DFT-r2SCAN predicts that Sc2GaAl2N5 [I-4m2] has a theoretical density of 3.874 g/cm³, an average nearest-neighbour interatomic distance of 1.968 Å, a cell length a of 3.249 Å, a unit-cell edge length c of 23.03 Å and an avg. NN distance at the Sc site (4 neighbors) of 2.073 Å.
DFT-PBEsol gives AgCdHfPd [F-43m, #216] (remark: without LO-TO splitting) an ω_max(Γ) of 155 cm-1.
DFT-PBEsol predicts that Al2O7Si2 [C2/m, #12] has a direction-averaged optical dielectric constant of 3.087 and a static refractive index n(0) averaged over directions of 1.757. When Al2O7Si2 (high-pressure phase) is measured, the refractive index is 1.757 (at 589 nm, mean index, synthesised above about 100 kbar, possible OH content).
r2SCAN+SOC gives AuCaSnZn2 [I4mm, #107] a DOS near E_F (about ±0.2 eV) of 0.397 states/eV per atom.
PET-MAD-S 1.6 (machine-learned potential) gives Ag3Li [Pm-3m, #221] a volume of 16.6 Å^3/atom.
CHGNet 0.3.0 (machine-learned potential) gives half-Heusler BiErPt (biaxially strained by +1% in the (001) plane) a volume of 25.3 Å^3/atom.
MACE-MPA-0 (machine-learned potential) predicts that Hf3PTa [Pm-3m, #221] has a ΔH_f of -0.02 eV atom⁻¹.
optPBE-vdW predicts that ordered Mg0.5Zn0.5O [Pmn21, #31] ((001) biaxial strain, ε_∥ = +1.6%, ε_⊥ = 0) has a theoretical direct gap E_g,dir of 1.761 eV. Experimentally, Mg0.5Zn0.5O (alloy, P63mc) has a band gap of 4.5 eV (film).
TM predicts that RuAl3 [Pm-3n] has a volume of 14.3 Å^3/atom.
v2-sregTM gives NbV2S6 [R-3] a net spin moment of 0.26 μB/atom.
DFT-PBEsol gives full-Heusler AlFe2Ta [Fm-3m, #225] (biaxially strained by +1.6% in the (110) plane) a volume of 12.8 Å^3/atom.
DFT-PBEsol gives PtTe2 [P-3m1] (+0.75% shear strain between [1-100] and [11-20]) a lowest optical phonon frequency at Γ (imaginary shown as negative) of 104.1 cm-1.
rMS-RPBEl predicts that L12 Pt3Sn [Pm-3m, #221] (biaxially strained by +1% in the (111) plane) has a DOS near E_F (about ±0.2 eV) of 0.315 states/eV per atom, a mean magnitude of the group velocity on the Fermi surface of 3.159 10⁵ m/s, an energy relative to the unstrained structure of 3.160 meV per atom and a mean biaxial stress (tension positive) of 3.116 GPa.
DFT-HSE06 predicts that GaPdRhZn [P4mm, #99] has a DOS near E_F (about ±0.2 eV) of 0.222 states/eV per atom and a mean magnitude of the group velocity on the Fermi surface of 8.093 10⁵ m/s.
DFT-PBEsol predicts that As2Hg3In3PSe3 [Cm, #8] (biaxially strained by +4.5% in the (010) plane) has an energy relative to the unstrained structure of 32.93 meV per atom and a mean biaxial stress (tension positive) of 4.081 GPa.
PET-OMat-S (machine-learned potential) predicts that TiFe2Ga [Fm-3m] has a largest normal-mode wavenumber at the simulation cell's Brillouin-zone center of 282.3 cm-1.
SCAN+rVV10 predicts that In2LuN4Sc [R-3m, #166] has a hole effective mass m_h* harmonically averaged over directions of 0.411 m0.
DFT-PBEsol predicts that ordered Ga0.4Al0.6N [Imm2, #44] (remark: without LO-TO splitting) has an ω_max(Γ) of 764 cm-1.
evGW@r2SCAN predicts that CdSnTe4Zn2 [I-4, #82] (ε_[001] = +1.5%, uniaxial) has a theoretical direct gap E_g,dir of 2.023 eV.
rVV10 gives S [P3221, #154] (remark: doubtful: it relaxed to a cell whose proportions differ from the given one's by over 8%) a lowest optical phonon frequency at Γ (imaginary shown as negative) of 19.64 cm-1.
DFT-r2SCAN gives AuS2 [Pa-3] a DOS near E_F (about ±0.4 eV) of 0.412 states/eV per atom.
HSE12s gives CuPSe [Pnma] a theoretical bandgap of 0.00 eV.
SCAN+rVV10 gives YOsH6 [R-3m] a net spin moment of 0.12 μB/atom.
GFN1-xTB (tight binding) gives ordered MoS1.5Se0.5 [P3m1, #156] (remark: doubtful: it relaxed to a cell whose proportions differ from the given one's by over 8%) a volume of 18.4 Å^3/atom.